* hcp La (P63/mmc), +3% biaxial strain in the (0001) plane: r2SCAN average band velocity magnitude at EF 4.431 10⁵ m/s
* rhombohedral NbTaLi₂O₆ (R3): PET-OMat-S+D3(BJ) (machine-learned potential) atomic volume 11 Å³ per atom
* hexagonal yttrium mononitride (P6₃/mmc): WC formation energy -2.0 eV per atom [observed: YN (fcc, Fm-3m): formation enthalpy -71.5 kcal/mol (298 K)]
* HgZn3Te4 (P3m1): r2SCAN+D3(BJ) calculated band gap 0.9 eV
* rhombohedral BiSbTe₃ (R3m), +1.5% uniaxial strain along [1-100], other dimensions held: PBE+D3(BJ) (remark: doubtful: the gap is so narrow that the bands may be crossed or inverted) calculated band gap 0.1 eV
* cubic Zr₂CaBaO₆ (Fm3̄m): MACE-MPA-0 (machine-learned potential) atomic volume 15 Å³ per atom
* hexagonal gold monobromide (P6₃mc): optB88-vdW (remark: doubtful: it includes the strain energy of another functional's geometry) formation energy 0.0 eV per atom [observed: AuBr (phase not stated): formation enthalpy -14 kJ/mol (298 K)]
* monoclinic Pb₂K₂Se₅ (C2/c): PBE calculated minimum vertical band gap 1.144 eV
* monoclinic GeSiN₂O (Cm): r2SCAN atomic volume 13 Å³ per atom
* MoGeSi (I4mm), +3% biaxial strain in the (001) plane: PBEsol atomic volume 15 Å³ per atom
* trigonal SrAs₂O₆ (P3̄1m): PBE compression modulus 110 GPa
* SnSi7 (P3m1), -1% biaxial strain in the (0001) plane: r2SCAN average DOS within approximately ±0.2 eV of the Fermi level 0.069 states/eV per atom, total energy per atom referenced to zero strain 2.885 meV/atom, average in-plane stress (σxx + σyy)/2 (tensile > 0) -2.116 GPa
* Ge11Si (Cm): PBE length of lattice vector a 21.05 Å, unit-cell parameter b 4.060 Å, c 7.015 Å, density ρ 4.856 g/cc, mean distance to the closest neighbouring atom 2.471 Å, conventional unit cell angle β 109.4 °
* hexagonal VMoS₄ (P6̄m2), at 2 GPa: vdW-DF-cx calculated band gap 0.0 eV
* monoclinic AlGaIn₄N₆ (Cm), -3.6% uniaxial strain along [100]: r2SCAN length of lattice vector a 5.695 Å, unit-cell parameter b 10.40 Å, c 5.524 Å, density ρ 6.495 g/cc, mean distance to the closest neighbouring atom 1.986 Å, minimum first-shell distance around Ga 1.941 Å
* rhombohedral bismuth trisulfide (R3̄m), -2% uniaxial strain along [11-20]: CHGNet 0.3.0+D3(BJ) (machine-learned potential) total energy per atom referenced to zero strain 0.123 meV/atom, applied uniaxial stress (σ > 0 for tension) -0.070 GPa
* rhombohedral ScKSTe (R3m): GW (G0W0@PBEsol) calculated band gap 1.9 eV
* monoclinic AlGa₃O₆ (Cm), at 5 GPa: PBE longest Ga bond length in the first coordination shell 2.072 Å, volumetric strain -2.864 %
* Pb4S3Se (Cmmm), +1.5% biaxial strain in the (001) plane: PBE longest Se bond length in the first coordination shell 3.107 Å, strain component in the direction normal to (001) -1.083 %
* LaAlNb2O8 (C2): SevenNet-l3i5 (machine-learned potential) formation energy -2.8 eV per atom
* monoclinic Sn₅Pb₅S₆Te₄ (Cm), +2.4% biaxial strain in the (100) plane, other dimensions held: PET-OMAD-S (machine-learned potential) total energy per atom referenced to zero strain 9.511 meV/atom, average in-plane stress (σxx + σyy)/2 (tensile > 0) 2.103 GPa
* trigonal B₂NP (P3m1): PBEsol+D3(BJ) (remark: doubtful: it includes the strain energy of another functional's geometry) formation energy 0.0 eV per atom
* hexagonal AlGaIn₂Se₆ (P6̄m2): PBEsol (remark: doubtful) Voigt–Reuss–Hill shear modulus 19.71 GPa, VRH-averaged elastic modulus E 53.69 GPa, elastic tensor component C11 86.66 GPa, elastic tensor component C12 69.05 GPa, elastic tensor component C13 37.33 GPa, elastic tensor component C33 122.3 GPa
* TiO2 (Fd-3m), -2.25% biaxial strain in the (110) plane: PET-OMAD-S (machine-learned potential) total energy per atom referenced to zero strain 6.816 meV/atom, average in-plane stress (σxx + σyy)/2 (tensile > 0) -1.949 GPa
* rhombohedral scandium orthoaluminate (R3̄c), at 5 GPa: PBEsol volumetric strain -2.347 %
* orthorhombic GaAlB₂N₄ (Amm2), -2% uniaxial strain along [001]: LDA direction-averaged hole mass mh (harmonic mean) 0.627 mₑ
* rhombohedral BiSb₃Te₆ (R3m), -3.6% uniaxial strain along [1-100]: PBE+D3(BJ) calculated band gap 0.0 eV [observed: unstrained BiSb3Te6 (alloy, R-3m): band gap 0.17 eV (FTIR absorption edge)]
* hexagonal H₄NF (P6₃mc), +1% biaxial strain in the (0001) plane: PBEsol effective mass of electrons 0.55 mₑ
* hexagonal NbGaSe₂Te₂ (P6̄m2): LDA average DOS within approximately ±0.2 eV of the Fermi level 1.137 states/eV per atom
* orthorhombic NbTaHfN₃ (Imm2), +2.4% uniaxial strain along [001]: PBE average DOS within approximately ±0.2 eV of the Fermi level 0.290 states/eV per atom, total energy per atom referenced to zero strain 5.476 meV/atom, applied uniaxial stress (σ > 0 for tension) 6.644 GPa
* monoclinic CoFe₅Mn (Cm), +1.5% biaxial strain in the (100) plane: PBE longest Co bond length in the first coordination shell 2.492 Å, strain component in the direction normal to (100) -0.923 %
* tetragonal La₃Si₂ (P4/mbm), at 1 GPa: optB86b-vdW average DOS within approximately ±0.2 eV of the Fermi level 1.096 states/eV per atom